Ag2HgSnTe2Se2 (space group C2, #5)
functional: HSE06
calculated bandgap energy: 0.5 eV

CsTiTaO5 (cesium titanium tantalum oxide) (space group Pnma, #62)
functional: HSE06
calculated bandgap energy: 4.7 eV

Li31MnO8SCl15 (space group P4mm, #99)
functional: r2SCAN
calculated bandgap energy: 2.8 eV

YAlGeO5 (space group Pbam, #55)
functional: TASK
calculated bandgap energy: 5.9 eV

AgIr(SO4)2 (space group C2/m, #12)
functional: HSE06
calculated bandgap energy: 3.7 eV

K2Cu3SnO6 (potassium copper tin oxide) (space group P-3m1, #164)
functional: r²SCAN+U+rVV10
calculated bandgap energy: 1.6 eV

In2SiO4F2 (space group Pnma, #62)
functional: HSE06
calculated bandgap energy: 4.5 eV

SnGeO4 (space group Cmmm)
functional: HSE06
calculated bandgap energy: 3.0 eV

BiTh2TaO8 (bismuth thorium tantalum oxide) (space group I-42m, #121)
functional: HSE06
calculated bandgap energy: 4.4 eV

pararammelsbergite (NiAs2)
functional: r2SCAN
calculated bandgap energy: 0.0 eV
measured: NiAs2 (β, rammelsbergite, marcasite type, Pnnm): band gap 0.05 eV (ceramic, thermal gap, approximate, from data at 400-500 K, resistivity vs temperature)

IrAlSi (space group Cmce)
functional: HSE06
calculated bandgap energy: 0.2 eV

Cd2SiTe4 (space group I-4, #82)
functional: HSE06
calculated bandgap energy: 1.9 eV

CuBe2BS4 (space group Pmn21)
functional: r2SCAN
calculated bandgap energy: 2.8 eV

Zn6In5GaAs6Te6 (space group Pmm2)
functional: r²SCAN+rVV10
calculated bandgap energy: 0.9 eV

Sc6Hf2N7 (scandium hafnium nitride) (space group P-1, #2)
functional: r2SCAN
calculated bandgap energy: 0.0 eV

HfS3 (space group P21/m), no spin
functional: r²SCAN+rVV10
calculated bandgap energy: 1.4 eV
measured: HfS3 (monoclinic P2_1/m, P21/m): band gap 2.45 eV (single crystal, UV-VIS absorption)

Sm(HCO2)3 (space group R3m)
functional: HSE06
remark: 4f levels left out
calculated bandgap energy: 6.0 eV

Al3PSe3 (space group Cmc21, #36)
functional: HSE06
calculated bandgap energy: 2.6 eV

Na2ZnGeO4 (space group Pc, #7)
functional: HSE06
calculated bandgap energy: 4.6 eV

CsTaMoSe2S2 (space group Pmm2, #25)
functional: r²SCAN+rVV10
calculated bandgap energy: 1.3 eV

BaCuO2 (barium copper oxide) (space group Cmcm, #63)
functional: r²SCAN+U+rVV10
calculated bandgap energy: 1.6 eV

Li2Cr2O7 (lithium chromium oxide) (space group C2/m, #12)
functional: HSE06
calculated bandgap energy: 3.7 eV

Sr4ThC9 (strontium thorium carbide) (space group Im-3m, #229)
functional: HSE06
calculated bandgap energy: 0.6 eV

Cu8Ir4Te7I8 (space group P3m1)
functional: r2SCAN
calculated bandgap energy: 0.0 eV